According to PBEsol, BaSrTi$_2$O$_6$ (P4/mmm) ((100) in-plane biaxial strain of +2.4%) has an energy difference ΔE with respect to the unstrained lattice of 14.35 meV/atom and a ⟨σ$_∥$⟩ (tension positive) of 7.775 GPa.
According to r2SCAN, CaHfSb2S2 (P4mm) (on the lattice of SrHfSb2S2) has a mean distance to the closest neighbouring atom of 2.713 Å and an avg. NN distance at the Ca site (5 neighbors) of 2.904 Å.
According to vdW-DF2, YScN$_2$ (P4/mmm) has a softest optical mode frequency at q = 0 (negative if unstable) of -167.1 1/cm.
According to LDA, ZrGe$_3$O$_8$ (P2/m) has a static dielectric constant ε$_0$ of 17.1.
At the GW (G0W0 from PBE) level, w-BN (P6$_3$mc) shows a calculated energy band gap of 6.83 eV. In experiments on BN (phase not stated), the band gap is 6.0 eV (indirect).
According to PBE, WTiO$_4$ (Pmn2$_1$) (under +2.4% shear between [010] and [001]) has a mean distance to the closest neighbouring atom of 1.949 Å, a minimum first-shell distance around O of 1.894 Å and a maximum distance from O to its first-shell neighbors of 2.150 Å.
According to PBEsol, W6Ag (Fmmm) (-0.8% biaxial strain in the (100) plane) has a maximum distance from Ag to its first-shell neighbors of 3.208 Å and a (100) out-of-plane strain of 0.778 %.
According to r2SCAN, AgAu$_2$Sn (Pmm2) (+1.2% strain applied along the [010] axis) has a maximum distance from Ag to its first-shell neighbors of 3.031 Å and a mean strain normal to the load axis of -0.469 %.
According to PET-OMat-S (machine-learned potential), HfZrO$_4$ (P$\bar{4}$m2) ((001) in-plane biaxial strain of +1.5%) has a softest optical mode frequency at q = 0 (negative if unstable) of 27.12 1/cm.
At the TPSS level, MgLaInO$_4$ (I4mm) shows an electron effective mass of 0.28 m_0.
According to HSE06@PBE, Pb$_2$AlTaO$_6$ (P4/mmm) has a calculated lowest direct band-gap energy E$_{dir}$ of 2.822 eV.
At the r2SCAN level, AgCrWS4 (P2/m) shows a calculated energy band gap of 0.00 eV.
At the PBEsol level, Se (Pm$\bar{3}$m) ((001) in-plane biaxial strain of +2.4%) shows a mass density of 5.851 g/cm³, a mean distance to the closest neighbouring atom of 2.754 Å, a minimum first-shell distance around Se of 2.754 Å, a maximum distance from Se to its first-shell neighbors of 2.853 Å and a (001) out-of-plane strain of -1.126 %. Experimentally, unstrained Se (phase not stated) has a density of 4800 kg/m³ (at STP).
At the PBEsol0 level, Y2TaPO8 (Cm) (on the lattice of La2TaPO8) shows a calculated energy band gap of 4.83 eV.
According to PBE+D3(BJ), antifluorite Mg$_2$Si (remark: without LO-TO splitting) has a highest optical phonon frequency at Γ of 296 1/cm. As measured, it has a highest zone-centre phonon of 266.9 cm⁻¹ (300 K, infrared-active TO mode).
According to PBE+D3(BJ), Hf2ZrS6 (P-3m1) (+0.75% uniaxial strain along [1-100]) (remark: without LO-TO splitting) has a highest optical phonon frequency at Γ of 345 1/cm.
At the PET-OMAD-S (machine-learned potential) level, chalcopyrite AgGaS$_2$ ((001) in-plane biaxial strain of +1%) shows an energy difference ΔE with respect to the unstrained lattice of 0.940 meV/atom and a ⟨σ$_∥$⟩ (tension positive) of 0.671 GPa.
At the GW (G0W0 from PBE) level, W$_4$S$_5$Te$_3$ (Pm) (pressurized to 4 GPa) shows a calculated energy band gap of 0.73 eV.
According to BKS (force field), α-cristobalite SiO$_2$ has a V/N of 13.2 Å³ per atom. In the lab, it shows a volume of 14.27 Å³/atom (296 K, diffraction).
At the LDA level, Ti$_3$MoS$_7$Se (P3m1) shows an average DOS within approximately ±0.4 eV of the Fermi level of 0.351 states/eV per atom.
According to HSE06+D3(BJ), ScAlO$_3$ (R$\bar{3}$c) has a calculated energy band gap of 5.76 eV.
According to EAM (force field), L12 Pd$_3$Au (Pm$\bar{3}$m) (ε$_{biax}$ = +2% in the (110) plane, all other strains zero) has a softest optical mode frequency at q = 0 (negative if unstable) of 97.54 1/cm.
At the PBEsol level, MnPtTe$_2$ (Imm2) ((001) in-plane biaxial strain of +2.4%) shows a magnetization M of 0.90 μB/atom.
At the MACE-MPA-0 (machine-learned potential) level, NaCaSb (P4/nmm) (remark: without LO-TO splitting) shows a highest optical phonon frequency at Γ of 198 1/cm.
According to PBE, Ba2CoTaO6 (P4/mmm) has an average DOS within approximately ±0.2 eV of the Fermi level of 0.304 states/eV per atom, a spin polarization near E$_F$ of -57.93 % and a max. atomic spin moment m$_s$ of 2.351 μB.
According to WC, Cs$_2$YAgF$_6$ (Fm$\bar{3}$m) ((110) in-plane biaxial strain of +4.5%) (remark: doubtful) has a hole effective mass m$_h$* harmonically averaged over directions of 2.148 m_0.
According to GW (G0W0 from PBE), HfZrTi$_2$O$_8$ (C2/m) has a calculated energy band gap of 3.58 eV.
At the GLLB-SC level, Ba$_2$NF (P$\bar{3}$m1) shows an electron effective mass of 0.70 m_0.
According to PET-OMat-S (machine-learned potential), cubic CdS (F$\bar{4}$3m) (+1.5% strain applied along the [111] axis) has a softest optical mode frequency at q = 0 (negative if unstable) of 212.7 1/cm.
According to PBEsol, Ni3Fe (R-3m) (-2% biaxial strain in the (0001) plane) has an average DOS within approximately ±0.2 eV of the Fermi level of 1.219 states/eV per atom, an average band velocity magnitude at E$_F$ of 2.757 10⁵ m/s, a spin polarization near E$_F$ of -57.93 %, a max. atomic spin moment m$_s$ of 2.236 μB, an energy difference ΔE with respect to the unstrained lattice of 12.86 meV/atom and a ⟨σ$_∥$⟩ (tension positive) of -9.627 GPa. Experiment gives unstrained Ni3Fe (Cu3Au type, Pm-3m) an ordered moment of 2.97 μB (for Fe, ordered, neutron diffraction).
According to PBE0+D3(BJ)-ATM, Ga$_2$ScAlO$_6$ (P1) (ε$_{biax}$ = +1.5% in the (100) plane, all other strains zero) has a calculated lowest direct band-gap energy E$_{dir}$ of 5.596 eV.
According to HSE06, a free-standing 2D crystal of PtSe$_2$ (+2.4% in-plane uniaxial strain perpendicular to the shortest lattice vector) has a calculated energy band gap of 1.88 eV.